When a neutral vacancy on the S sublattice (next to 1 Al, 1 Ga and 1 In) in ordered In₀.₅Ga₀.₅AlS₃ (C2/c, No. 15) (relative to the pure elements, supercell of 40 atoms) is calculated with LDA (remark: doubtful: it includes the strain energy of another functional's geometry), the formation energy is 2.14 eV. We ran PBEsol+D3(BJ) on the (11-20) surface of In3GaPAs3 (P3m1) (8.4 Å film) and found that its electron affinity is 3.84 eV. We ran PBEsol on the (110) surface of Sc4CoCu3 (P4/mmm) (11.2 Å film) and found that its net magnetic moment is 0.00 μB per atom. When NbRu$_{2}$NiAl$_{2}$ (Amm2) is calculated with PET-OMat-S (machine-learned potential), the volume is 14.1 Å³ per atom. When the (10-10) surface of Au2Cu (P-62m) (13.0 Å film) is calculated with r2SCAN, the density of states within about 0.2 eV of the Fermi level is 0.287 states/eV per atom. We ran PBEsol on a neutral vacant I site in Ba$_{2}$H$_{3}$I (P$\bar{3}$m1) (24-atom supercell) and found that its net spin moment of the cell is 1 μB and its largest spin moment on one atom is 0.012 μB. When the HfGeTe(100) surface (P4/nmm) (d$_{slab}$ = 7.7 Å) is calculated with SOGGA (remark: doubtful: it includes the strain energy of another functional's geometry), the surface energy is 1.43 J/m². We ran HISS on the (110) surface of Hf2Zr2VN5 (C2/m) (11.9 Å film) (remark: doubtful: it includes the strain energy of another functional's geometry) and found that its surface energy is 2.93 J/m². We ran LDA on the CuAuSn(100) surface (I4/mmm) (d$_{slab}$ = 8.2 Å) and found that its surface energy is 1.33 J/m². When Pt4Cu5 (I4/mmm) is calculated with MACE-MPA-0 (machine-learned potential), the bulk modulus is 175 GPa. We ran r2SCAN on Ca incorporated on the Sr sublattice in SrPtAs (I4$_{1}$md) (1 in every 10 substituted) and found that its substitution energy is 0.10 eV. When the (11-20) surface of YInSe2 (R3m) (8.1 Å film) is calculated with LDA, the electron affinity is 3.37 eV. When LaScAl$_{2}$ (P4/mmm) is calculated with HSE06, the bulk modulus is 63 GPa. We ran PBEsol on RhPS (P213) and found that its onset of strong absorption (10 per μm) is 1.874 eV, its reflectance at 589 nm is 52.30 %, its refractive index at 589 nm is 5.687, its refractive index at 193 nm is 1.541 and its extinction coefficient at 193 nm is 2.126. When a neutral vacant Cd site in Pb$_{2}$CdS$_{3}$ (Immm) (30-atom supercell) is calculated with HSE06, the calculated widest gap near the Fermi level is 1.191 eV and the calculated gap between filled and empty levels is 0.000 eV. When UPtGe (Imm2) is calculated with PBEsol, the lattice constant a is 4.330 Å, the lattice constant b is 6.880 Å, the lattice constant c is 7.542 Å, the density is 14.95 g/cm³, the mean distance to the nearest neighbour is 2.679 Å and the shortest distance between two atoms is 2.519 Å. Measurements on it find a = 4.329, b = 7.188, c = 7.517 Å (diffraction, on the paper's own axes). We ran r2SCAN on a neutral vacant Zn site in Pt$_{2}$CuZn (R$\bar{3}$m) (36-atom supercell) and found that its density of states within about 0.4 eV of the Fermi level is 0.448 states/eV per atom. We ran HSE06 on the neutral Zr self-interstitial in HfZr$_{2}$TiO$_{8}$ (P$\bar{4}$2m) (24-atom supercell) and found that its calculated widest gap near the Fermi level is 3.023 eV and its calculated gap between filled and empty levels is 1.108 eV. When Zr incorporated on the Y sublattice (18-fold site) in Y$_{2}$Pd$_{5}$Cu$_{5}$ (Pmmm) (1 in every 4 substituted) is calculated with mBEEF (remark: doubtful: it includes the strain energy of another functional's geometry), the substitution energy is 1.38 eV. When the Ti$_{4}$FeZn(101) surface (P4/mmm) (d$_{slab}$ = 11.3 Å) is calculated with MACE-MPA-0 (machine-learned potential), the surface energy is 2.04 J/m². When Cs$_{2}$Ni$_{3}$S$_{4}$ (Fmmm) is calculated with PBEsol, the volume is 23.5 Å³ per atom. We ran SevenNet-l3i5 (machine-learned potential) on Y substituting for Ca in CaZr2TeO8 (Cmmm) (1 in 4) and found that its substitution energy is -1.59 eV. We ran r2SCAN on the ordered LaP$_{0.8}$Sb$_{0.2}$(100) surface (C2/m) (d$_{slab}$ = 12.4 Å) and found that its mean distance to the nearest neighbour is 2.885 Å, its distance between the film's outermost nuclei is 10.88 Å and its shortest distance between two atoms is 2.739 Å. We ran r2SCAN on CrTiCN (P4mm) (remark: doubtful) and found that its formation energy is -0.92 eV per atom.